Simulation summary

Formula, Symmetry, Theory, Remark, B/G, P-wave velocity VP [km s⁻¹], Transverse wave speed cT [km s⁻¹], Mean sound speed [km s⁻¹], Debye temperature θD [K], "κL,min [W/(m·K)]", lab value
Zn2Al3CrO8, R-3m, r2SCAN+U, -, 2.00, 8.49, 4.65, 5.18, 725, 2.2, -
LiNbO3-type MnSnO3, -, r2SCAN+U, -, 2.21, 6.81, 3.61, 4.04, 528, 1.5, -
rhombohedral barium scandium rhodium oxide Ba3ScRhO6, R-3c, r2SCAN, -, 2.05, 5.43, 2.95, 3.29, 394, 1.0, -
rhombohedral copper gallium telluride CuGaTe2, R3m, r2SCAN+rVV10, "metallic, and in good metals electrons carry most of the heat", 2.49, 3.78, 1.93, 2.17, 215, 0.47, "CuGaTe2 (I-42d): longitudinal speed of sound 3.985 km/s (polycrystal, ultrasonic pulse-echo), transverse speed of sound 2.072 km/s, mean speed of sound 2.364 km/s (polycrystal, 295 K, ultrasonic pulse-echo); CuGaTe2 (chalcopyrite, I-42d): Debye temperature 183 K"
Heusler Pd2HfAl, -, r2SCAN, "metallic, and in good metals electrons carry most of the heat", 7.54, 4.32, 1.45, 1.65, 194, 0.63, "Debye temperature 182 K (polycrystal, calorimetric, T³ term of the low-temperature heat capacity)"
orthorhombic Ca2Ag7 intermetallic, Cmcm, r2SCAN, "metallic, and in good metals electrons carry most of the heat", 2.71, 3.76, 1.87, 2.10, 228, 0.56, -
TiZn2Al5, C2/m, r2SCAN, "metallic, and in good metals electrons carry most of the heat", 1.80, 5.86, 3.31, 3.68, 437, 1.1, -
monoclinic Y2Ru2CP2, C2/m, r2SCAN, "metallic, and in good metals electrons carry most of the heat", 2.06, 5.88, 3.19, 3.56, 417, 1.1, -